First-principles data

At the PBE+D3(BJ) level, ZrSSe in No. 156 (keeping the SnSSe lattice) shows a calculated energy gap of 0.36 eV. Experiment gives ZrSSe (P-3m1) a band gap of 1.46 eV (single crystal, n-type, approximate). According to HSE03, ScAlN₂ in No. 156 (under 8 GPa pressure) has a calculated min. direct gap of 4.352 eV. At the LDA level, Ge₂Ga₂Se₅ in No. 164 shows a lowest Γ-point phonon frequency excluding acoustic modes (imaginary reported as negative) of -46.95 1/cm. According to PBEsol, Ru2RhNi in P2/m (at 5 GPa) has a unit-cell parameter a of 4.491 angstrom, a cell parameter along the b axis of 2.624 angstrom, a unit-cell parameter c of 4.515 angstrom, a calculated density of 12.02 g/cm^3 and a mean nearest-neighbour (NN) spacing of 2.601 angstrom. At the r²SCAN level, NbCrCN in No. 156 shows an average volume per atom of 9.7 Å3/atom. At the SevenNet-l3i5 (machine-learned potential) level, lead titanium oxide (PbTiO₃) in No. 38 ((001) in-plane biaxial strain of +1.5%, no out-of-plane cell relaxation) (remark: without LO-TO splitting) shows a highest-frequency Γ mode without LO–TO splitting of 582 1/cm. When unstrained PbTiO3 (tetragonal perovskite, P4mm) is measured, the highest zone-centre phonon is 626.8 cm⁻¹ (ceramic, 300 K, unpolarised Raman). At the PBE0 level, In₄TeSeS₂ in No. 156 shows a calculated min. direct gap of 1.470 eV. At the PBE level, Ba₃ZrTi₂O₉ in No. 25 shows an average volume per atom of 14.0 Å3/atom. At the PBE0@PBE level, zinc-blende SiGe in F-43m (-1.5% biaxial strain in the (001) plane) shows a calculated energy gap of 1.51 eV. As measured, Si0.5Ge0.5 (alloy, amorphous) has an optical gap of 1.43 eV (film, hydrogenated a-Si,Ge:H, about 50 at.% Ge, magnetron sputtered, Tauc plot). According to PBEsol, tantalum mononitride (TaN) in No. 194 has a ΔHf of -1.17 eV/atom. In the lab, TaN (phase not stated) shows a formation enthalpy of -252.4 kJ/mol (298 K). According to PBEsol, Ga₃PAs₂ in No. 44 has an aggregate shear-wave velocity VS of 3.061 km s⁻¹ and a θD from the mean sound velocity of 361.9 K. According to PBE, Na₂Bi₂SO₃ in No. 44 (under 2 GPa pressure) (remark: doubtful) has a minimum first-shell distance around Bi of 2.245 angstrom. At the PBE level, ScLuAl₂O₆ in No. 164 shows a ΔHf of -3.24 eV/atom. At the PET-OMat-S (machine-learned potential) level, 6H-silicon carbide in No. 186 (-1% isotropic strain within the (101̄0) plane) shows an average volume per atom of 10.3 Å3/atom. In the lab, unstrained SiC (6-layer polytype, P63mc) shows a volume of 10.36 Å³/atom (diffraction). According to PET-OMat-S (machine-learned potential), In3GaP4 in P-43m has an average volume per atom of 25.0 Å3/atom. At the PBE level, ilmenite-type zinc metasilicate in No. 148 (+1.5% uniaxial strain parallel to [11̄00]) shows a unit-cell parameter c of 13.97 angstrom, a calculated density of 5.005 g/cm^3, a mean nearest-neighbour (NN) spacing of 1.832 angstrom, a minimum first-shell distance around Zn of 1.980 angstrom, a distance from Zn to its farthest first-shell neighbor of 2.003 angstrom and a mean transverse normal strain of -0.392 %. Experimentally, unstrained ZnSiO3 (ilmenite, R-3) has a = 4.746, c = 13.757 Å and a density of 5.253 g/cm³ (X-ray density, powder X-ray diffraction). At the PBE+U level, Li₃CuNi₄O₈ in No. 12 shows a unit-cell parameter a of 10.18 angstrom, a cell parameter along the b axis of 5.840 angstrom, a unit-cell parameter c of 5.858 angstrom and a conventional unit cell angle β of 125.0 deg. According to LDA, Cs₂TlNiF₆ in No. 225 (under 10 GPa pressure) has a near-Fermi-level density of states (DOS, window half-width ≈ 0.2 eV) of 0.157 states/eV per atom, a degree of spin polarisation around EF of 99.42 % and a largest atomic spin magnetic moment of 0.967 μ_B. According to PBE0+D4, CsCu2Br3 in Cmcm (-2.4% biaxial strain in the (001) plane) has a calculated min. direct gap of 4.069 eV. In the lab, unstrained CsCu2Br3 (Cmcm) shows an optical gap of 3.89 eV (powder, photoluminescence excitation peak at room temperature). At the PET-MAD-S 1.6 (machine-learned potential) level, Cd₂NF in No. 164 shows an average volume per atom of 14.5 Å3/atom. At the revPBE level, ReRu₃ in No. 194 shows a calculated energy gap of 0.00 eV. According to PBEsol, CdZnNb2S7 in C2 has a directional harmonic mean hole mass ⟨1/mh*⟩⁻¹ of 0.482 m_e. According to PBEsol, BaAl₂SnO₆ in No. 123 (remark: doubtful: it includes the strain energy of another functional's geometry) has a ΔHf of -2.28 eV/atom. According to PBE, high-temperature hexagonal cesium trichlorocuprate(II) (under 1 GPa pressure) has a magnetization M of 0.20 μ_B/atom. According to PBEsol, K₃NbO₈ in No. 121 (-2% isotropic strain within the (110) plane) has a unit-cell parameter a of 6.784 angstrom, a unit-cell parameter c of 7.609 angstrom, a calculated density of 3.210 g/cm^3, a mean nearest-neighbour (NN) spacing of 1.823 angstrom, a minimum first-shell distance around O of 1.486 angstrom and a distance from O to its farthest first-shell neighbor of 1.487 angstrom. When unstrained K3NbO8 (K3CrO8 type, I-42m) is measured, a = 6.79, c = 7.88 Å. At the r²SCAN level, a sheet of ZrTiP2Cl2 (remark: doubtful: so small a gap may close between the k-points) shows a calculated energy gap of 0.05 eV. According to HSE06, CePbGa₂O₆ in No. 155 has a calculated min. direct gap of 1.449 eV. According to optB88-vdW, Sr2TiRuO6 in I4/m has a magnetization M of 0.18 μ_B/atom. At the PBEsol level, PbCdSSe in R3m (+1% biaxial strain in the (11-20) plane) shows a unit-cell parameter a of 4.096 angstrom, a unit-cell parameter c of 20.12 angstrom, a calculated density of 7.412 g/cm^3, a mean nearest-neighbour (NN) spacing of 2.811 angstrom, a minimum first-shell distance around Se of 2.834 angstrom and a distance from Se to its farthest first-shell neighbor of 3.021 angstrom. According to optB88-vdW, β-quartz germanium oxide (under 4 GPa pressure) (remark: doubtful) has a directional harmonic mean hole mass ⟨1/mh*⟩⁻¹ of 2.467 m_e. According to r²SCAN, zinc silicate phase II has an average volume per atom of 11.4 Å3/atom. As measured, Zn2SiO4 (R-3) has a volume of 12.46 Å³/atom (diffraction). At the PBEsol level, SiGeO₄ in No. 109 shows a ΔHf of -2.24 eV/atom.